We ran PBEsol on a (0 1 0)-oriented orthorhombic PtPd3Ni2Si3 surface in Amm2, No. 38 (thickness t = 15.9 Å) and found that its average nearest-neighbour interatomic distance is 2.341 Å, its geometric slab thickness excluding atomic radii is 14.65 Å and its minimum nearest-neighbour distance is 2.271 Å.
We ran PBE on tetragonal ZnFe2O4 in I41/amd, No. 141 and found that its a-axis length is 5.963 Å and its c-axis length is 8.628 Å.
When a (11-20)-oriented hexagonal Ni2SSe surface in P-6m2, No. 187 (thickness t = 3.6 Å) is calculated with PBE, the E_surf is 0.09 J m⁻².
When a (1 0 0)-oriented monoclinic Sc3Ga2N5 surface in C2/m, No. 12 (thickness t = 18.0 Å) is calculated with PBEsol, the E_vac − E_CBM is 3.48 eV.
We ran LDA on EuGe2-type BaSi2 (remark: doubtful) and found that its mean Fermi velocity ⟨vF⟩ is 5.478 10⁵ m/s.
When a Ga-on-Mg substitution (Ga(Mg)) (site 2 of 2) in rhombohedral Mg2GeSiO6 in R3, No. 146 (site fraction 1/8) is calculated with PBE, the cell spin magnetic moment is 0.926 Bohr magnetons and the largest atomic spin magnetic moment is 0.379 Bohr magnetons.
When A-La2O3 is calculated with SevenNet-l3i5 (machine-learned potential), the E_form is -3.44 eV atom⁻¹. Experimentally, it has a formation enthalpy of -1794 kJ/mol, or -3.719 eV/atom (A-type).
When the (110) surface of TaW2Mo2 in I4/mmm (9.0 Å film) is calculated with PBE, the E_surf is 3.00 J m⁻².
We ran HSE06@PBE on an As-on-P substitution (As(P)) in c-BP (site fraction 1/16) and found that its calculated maximum gap around the Fermi energy is 2.075 eV and its calculated E_gap (HOMO-LUMO) is 2.075 eV. When undoped BP (F-43m) is measured, the band gap is 2.0 eV (300 K).
When a sheet of BiSbSeTe2 is calculated with PBE, the E_vac − E_CBM is 4.36 eV.
When a (10-10)-oriented trigonal ZrTa2C3 surface in P-3m1, No. 164 (thickness t = 5.6 Å) is calculated with WC, the work function φ is 4.56 eV.
We ran PBE on a (11-20)-oriented rhombohedral AgSnTeSe surface in R3m, No. 160 (thickness t = 8.4 Å) and found that its E_vac − E_CBM is 4.75 eV.
When a sheet of trigonal IrTe2 in P-3m1, No. 164 (1 ML) is calculated with PBE, the work function φ is 4.75 eV. Experiment gives IrTe2 (P-3m1) a work function of 5.3 eV (single crystal, (001) face, 298 K, photoemission secondary-electron edge).
We ran PBE on the (10-10) surface of NiAs-type CrSb in P63/mmc (10.3 Å film) and found that its magnetic moment is 1.47 μB per atom.
We ran LDA on tetragonal LiCuZr4Sb6 in I-42m, No. 121 and found that its N(E) within ~0.4 eV of EF is 0.542 states/eV per atom.
We ran PBEsol on triclinic ZnCdHg10Te12 in P1, No. 1 and found that its E_form is -0.13 eV atom⁻¹.
We ran MACE-MPA-0+D3(BJ) (machine-learned potential) on rhombohedral MoSeTe in R3m, No. 160 and found that its bulk modulus K is 53 GPa.
When a neutral N monovacancy (V(N)) (next to 6 Sc) in rhombohedral ScAlN2 in R-3m, No. 166 (32-atom cell, chemical potentials of the pure elements) is calculated with PET-MAD-S 1.6 (machine-learned potential), the defect formation energy is 5.05 eV.
We ran PBE on rhombohedral Y2O3 in R-3c, No. 167 and found that its calculated E_gap is 4.59 eV. When Y2O3 (Ia-3) is measured, the band gap is 5.5 eV.
When the (100) surface of beta-AlGaO3 in C2/m (17.7 Å film) is calculated with PBEsol (remark: doubtful: it includes the strain energy of another functional's geometry), the E_surf is 0.80 J m⁻².
When a (001) film of PtCu2Al2 (thickness ≈ 13 Å, indexed as {110} in the underlying tetragonal cell, Co substituted for the outermost Cu) is calculated with PBE+rVV10L, the magnetic moment is 0.12 μB per atom.
We ran PET-OMAD-S+D3(BJ) (machine-learned potential) on rhombohedral BiI3 in R-3 and found that its atomic volume is 37.7 Å³/atom. Experimentally, it has a volume of 42.23 Å³/atom (diffraction).
We ran PBE+D3(BJ) on a sheet of 1T-SnSe2 in P-3m1, No. 164 (2L) and found that its cleavage energy Ecl is 0.37 J m⁻².
We ran PBE on a (100) film of AgCuAl (around 8 angstroms thick, outermost silver swapped out for nickel) (remark: doubtful) and found that its N(E) within ~0.2 eV of EF is 0.404 states/eV per atom.